Calculated properties

Compound; Symmetry; Case; Functional; Remark; Result; observed
Al₂In₅Sb₇; Cm, monoclinic; Ga_{In} center (site 1 of 5), 1 in 15; RS-DDH; -; "calculated maximum gap around the Fermi energy 0.459 eV; calculated HOMO-LUMO energy gap ΔEHL 0.459 eV"; -
MgPb₂S₂Se; I4/mmm, tetragonal; -; r²SCAN+rVV10; -; "calculated maximum gap around the Fermi energy 1.349 eV; calculated HOMO-LUMO energy gap ΔEHL 1.349 eV"; -
Cs₂F₆KRh; Fm3̄m, cubic; Ba_{K} center, 1 in 4; EV93; -; "calculated maximum gap around the Fermi energy 1.572 eV; calculated HOMO-LUMO energy gap ΔEHL 0.000 eV"; -
LiRhSbSc; F4̄3m, cubic; Ru_{Rh} center, 1 in 8; DFT-HSE06; -; "calculated maximum gap around the Fermi energy 1.188 eV; calculated HOMO-LUMO energy gap ΔEHL 0.000 eV"; -
Mg₂N₄TiZr; P2/m, monoclinic; neutral V_{Ti} center, 48-atom cell; DFT-HSE06; -; "calculated maximum gap around the Fermi energy 1.974 eV; calculated HOMO-LUMO energy gap ΔEHL 0.000 eV"; -
ZrSn2O6; P-31m; Hf substituting for Zr, 1 in 6; DFT-HSE06; -; "calculated maximum gap around the Fermi energy 5.070 eV; calculated HOMO-LUMO energy gap ΔEHL 5.070 eV"; -
ZrS2; -; As substituting for S in a sheet, 1 in 24; DFT-PBEsol; -; "calculated maximum gap around the Fermi energy 0.710 eV; calculated HOMO-LUMO energy gap ΔEHL 0.000 eV"; -
ordered Ge₀.₇₅Si₀.₂₅O₂; C2, monoclinic; neutral Oᵢ center, 24-atom cell; HSE06@PBE; -; "calculated maximum gap around the Fermi energy 5.001 eV; calculated HOMO-LUMO energy gap ΔEHL 5.001 eV"; -
In2Al5P3Sb4; Cm; -; DFT-HSE06; -; "calculated maximum gap around the Fermi energy 0.442 eV; calculated HOMO-LUMO energy gap ΔEHL 0.442 eV"; -
IrO₆Sr₄; R3̄c, rhombohedral; As_{O} center, 1 in 24; DFT-HSE06; doubtful; calculated maximum gap around the Fermi energy 1.063 eV; -
cubic AsB; -; In_{B} center, 1 in 27; PBEsol0; -; "calculated maximum gap around the Fermi energy 2.270 eV; calculated HOMO-LUMO energy gap ΔEHL 2.270 eV"; undoped AsB (zincblende, F-43m): band gap 1.82 eV
GaIn₇S₂Se₆; P3m1, trigonal; neutral Ga_{In} center (site 7 of 7), 48-atom cell; r²SCAN+D3(BJ); -; "calculated maximum gap around the Fermi energy 0.867 eV; calculated HOMO-LUMO energy gap ΔEHL 0.867 eV"; -
hexagonal H₃O₃Y; -; -; mBJ; -; "calculated maximum gap around the Fermi energy 6.635 eV; calculated HOMO-LUMO energy gap ΔEHL 6.635 eV"; -
Cl₆CoLiRb₂; P3̄m1, trigonal; neutral Oᵢ center, 30-atom cell; DFT-PBEsol; -; "calculated maximum gap around the Fermi energy 0.853 eV; calculated HOMO-LUMO energy gap ΔEHL 0.853 eV"; -
FGdS; P4/nmm, tetragonal; Cl_{S} center, 1 in 8; DFT-r2SCAN; -; "calculated maximum gap around the Fermi energy 1.612 eV; calculated HOMO-LUMO energy gap ΔEHL 0.000 eV"; undoped FGdS (P4/nmm): band gap 2.53 eV (optical absorption edge)
F₆Mn₂Sr; C2/m, monoclinic; -; DFT-HSE06; not the ground state; "calculated maximum gap around the Fermi energy 4.476 eV; calculated HOMO-LUMO energy gap ΔEHL 4.476 eV; maximum spin magnetic moment on a single atom 4.397 μB"; -
Sr2ScSbO6; C2/m; -; DFT-HSE06; -; "calculated maximum gap around the Fermi energy 5.617 eV; calculated HOMO-LUMO energy gap ΔEHL 5.617 eV"; -
FLaS; P4/nmm, tetragonal; Br_{F} center, 6.25% Br; AM05; -; "calculated maximum gap around the Fermi energy 1.317 eV; calculated HOMO-LUMO energy gap ΔEHL 1.317 eV"; undoped FLaS (P4/nmm): optical gap 2.8 eV (at an unstated temperature)
MgB2F8; C2/m; neutral F vacancy (site 1 of 3), 33-atom cell; HSE06+D3(BJ); -; "calculated maximum gap around the Fermi energy 5.090 eV; calculated HOMO-LUMO energy gap ΔEHL 3.499 eV; total spin moment ms of the cell 1 μB; maximum spin magnetic moment on a single atom 0.142 μB"; -
Rb2Po3; Cc; neutral Rb vacancy (site 2 of 2), 30-atom cell; DFT-HSE06; doubtful; "calculated maximum gap around the Fermi energy 0.493 eV; calculated HOMO-LUMO energy gap ΔEHL 0.000 eV"; -
Bi₂SSb₄Te₈; P1, triclinic; -; r²SCAN+D4; -; "calculated maximum gap around the Fermi energy 0.401 eV; calculated HOMO-LUMO energy gap ΔEHL 0.401 eV"; -
CdCu₂S₄Si; Pmn2₁, orthorhombic; Ge_{S} center (site 2 of 3), 1 in 16; HISS; -; "calculated maximum gap around the Fermi energy 1.160 eV; calculated HOMO-LUMO energy gap ΔEHL 0.853 eV"; undoped CdCu2S4Si (orthorhombic, Pmn21): band gap 2.45 eV
Br₂I₂Zr; P1̄, triclinic; -; rVV10; doubtful: it relaxed to a cell whose proportions differ from the given one's by over 8%; "calculated maximum gap around the Fermi energy 1.737 eV; calculated HOMO-LUMO energy gap ΔEHL 1.737 eV"; -
Ag₂MgSnTe₄; I4̄, tetragonal; Cu_{Ag} center (site 2 of 2), 1 in 8; HISS; -; "calculated maximum gap around the Fermi energy 1.464 eV; calculated HOMO-LUMO energy gap ΔEHL 1.464 eV"; -
LaTaO4; Cmc21; C substituting for O (site 3 of 4), 1 in 16; DFT-HSE06; doubtful; calculated maximum gap around the Fermi energy 2.001 eV; -
BeGeNa₂Se₄; I4̄, tetragonal; Si_{Ge} center, 1 in 4; PBEsol+D3(BJ); -; "calculated maximum gap around the Fermi energy 2.027 eV; calculated HOMO-LUMO energy gap ΔEHL 2.027 eV"; -
ZnAs2; P21/c; Ni substituting for Zn (site 1 of 2), 1 in 8; HISS; doubtful: the moment doesn't fit the electron count, so bands are partly filled on this k-mesh; "calculated maximum gap around the Fermi energy 0.535 eV; calculated HOMO-LUMO energy gap ΔEHL 0.000 eV; total spin moment ms of the cell 0.753 μB; maximum spin magnetic moment on a single atom 0.800 μB"; undoped ZnAs2 (monoclinic, P21/c): band gap 1.05 eV (exciton optical spectroscopy)
Rb₂SSb₂Se₃; P1, triclinic; As_{Se} center (site 1 of 3), 1 in 12; DFT-r2SCAN; -; "calculated maximum gap around the Fermi energy 1.094 eV; calculated HOMO-LUMO energy gap ΔEHL 0.572 eV"; -
ilmenite CdO₃Sn; -; -; DFT-HSE06; -; "calculated maximum gap around the Fermi energy 2.743 eV; calculated HOMO-LUMO energy gap ΔEHL 2.743 eV"; band gap 3.07 eV (ilmenite)
AlCd₂LiSe₄; I4̄, tetragonal; Sn_{Al} center, 1 in 5; DFT-HSE06; -; "calculated maximum gap around the Fermi energy 1.496 eV; total spin moment ms of the cell 1 μB; maximum spin magnetic moment on a single atom 0.133 μB"; -
ilmenite-type O₃SiZn; R3̄, rhombohedral; -; LC-ωPBE; -; "calculated maximum gap around the Fermi energy 11.87 eV; calculated HOMO-LUMO energy gap ΔEHL 11.87 eV"; -
Cu₂O₄W; P1̄, triclinic; Ca_{Cu} center (site 1 of 5), 1 in 8; DFT-HSE06; -; "calculated maximum gap around the Fermi energy 1.402 eV; calculated HOMO-LUMO energy gap ΔEHL 1.151 eV; total spin moment ms of the cell 1 μB"; undoped Cu2O4W (P1): band gap 1.97 eV (powder, diffuse reflectance)